## Na6SbAsO8 (P23, #195)
DFT (PBEsol) results
volume: 14.6 Å³/atom

## scandium mercury carbide (ScHg3C) (Pm-3m, #221)
DFT-LDA results
volume: 19.3 Å³/atom

## cubic silver oxide (Pn-3m, #224), uniaxial strain ∥ [110]: -0.8%
DFT (PBE) results
lowest optical phonon at the zone centre (negative if imaginary): 44.54 cm⁻¹

## ordered Ti0.25Zr0.75O2 (Pmm2, #25)
SevenNet-l3i5 (machine-learned potential) results
energy of formation: -3.18 eV/atom

## wurtzite GaSb (P63mc), +3.38% shear strain between [1-100] and [11-20]
r2SCAN+D3(BJ) results
lowest optical phonon at the zone centre (negative if imaginary): 39.75 cm⁻¹

## gallium aluminum phosphide (Ga2AlP3) (Imm2, #44), under +2.25% shear between [001] and [100]
DFT (PBE) results
static permittivity: 12.0

## cubic diamond (carbon), -1% (001) biaxial strain
PBE+D3 results
hole mass (harmonic mean over directions): 0.341 m_e
energy relative to the unstrained cell: 4.170 meV/atom
mean in-plane stress, positive in tension: -11.98 GPa
expt.: unstrained C (diamond, Fd-3m): hole mass 1.1 m_e (300 K)

## MoNb2N3 (P4/mmm)
r2SCAN meta-GGA results
density: 8.461 g/cm³
mean distance to the nearest neighbour: 2.152 Å
lattice constant a: 3.095 Å
lattice constant c: 13.26 Å
mean distance from the Mo site to its 6 nearest neighbours: 2.213 Å

## tetragonal tin monoxide, +0.8% (100) biaxial strain
PBE+D3(BJ) results
lattice constant c: 4.786 Å
density: 6.346 g/cm³
mean distance to the nearest neighbour: 2.239 Å
shortest distance from O to its first shell of neighbours: 2.239 Å
longest distance from O to its first shell of neighbours: 2.250 Å
strain normal to the (100) plane: -0.810 %
expt.: unstrained SnO (tetragonal, P4/nmm): a = 3.802, c = 4.836 Å, density 6.446 g/cm³ (273 K)

## ordered GaTe0.5Se0.5, freestanding sheet
DFT (PBEsol) results
remark: doubtful
ionization energy: 5.36 eV

## cubic scandium nitride
r2SCAN meta-GGA results
volume: 11.5 Å³/atom
expt.: volume 11.46 Å³/atom (diffraction)

## ordered Ge0.75Si0.25O2 (Cmmm, #65)
r2SCAN meta-GGA results
volume: 8.9 Å³/atom

## intermetallic CoPd3Ni2 (Amm2, #38), +2% (001) biaxial strain
EAM (force field) results
volume: 13.5 Å³/atom

## MgZn5O6 (R3), -1.5% biaxial strain in the (10-10) plane
DFT (PBEsol) results
hole mass (harmonic mean over directions): 0.585 m_e
energy relative to the unstrained cell: 3.017 meV/atom
mean in-plane stress, positive in tension: -2.515 GPa

## cadmium aluminum oxide (Cd2AlO4) (Fd-3m, #227)
PBEsol+U results
remark: doubtful
density of states within about 0.4 eV of the Fermi level: 0.584 states/eV per atom

## SiHfO4 (Cmmm, #65)
DFT (PBEsol) results
remark: without LO-TO splitting
top optical phonon: 853 cm-1
expt.: SiHfO4 (I41/amd): highest zone-centre phonon 1018 cm⁻¹ (Raman spectroscopy)